formula; space group; case; observed; theory; remark; ionization energy [eV]
orthorhombic FeAlF5; Immm, No. 71; (100) slab, 5.4 Å film; -; RPBE; -; 3.82
orthorhombic GeS; Pnma, No. 62; 2D sheet, 3 layers; GeS (orthorhombic (GeS-type, Pnma)): ionisation energy 5.7 eV (photoemission); HSE06@PBE; -; 5.27
CoP2; P21/c; (100) surface, 10.1 Å film; -; PBEsol; -; 5.24
monoclinic In4Te2SeS; Cm, No. 8; 2D sheet, 2 layers; -; r2SCAN+D3(BJ); doubtful; 5.29
tetragonal Pb2SSe; P4/mmm, No. 123; (110) slab, 11.9 Å film; -; LDA; -; 4.57
clinopyroxene MgGeO3; C2/c; (001) surface, 7.6 Å film; -; PBE0@PBE; -; 8.34
InGaSb2; -; (11-20)-oriented slab, about 9 Å thick, with As for the outermost Sb; -; LDA; -; 5.00
HfO2; -; (001) film, about 8 Å thick, with Si for the outermost Hf; -; HSE06@PBE; -; 8.57
trigonal Sn3SSe2; P-3m1, No. 164; (10-10) slab, 10.8 Å film; -; HSE06; -; 4.64
rhombohedral TiSn2S3Se3; R3, No. 146; 2D sheet, 3 layers; -; r2SCAN+D3(BJ); doubtful; 6.36
orthorhombic Hg2ZnTe3; Imm2, No. 44; (010) slab, 6.9 Å film; -; r2SCAN; -; 5.21
hexagonal YNbN2S; P-6m2, No. 187; (11-20) slab, 5.5 Å film; -; HSE06@PBE; -; 5.98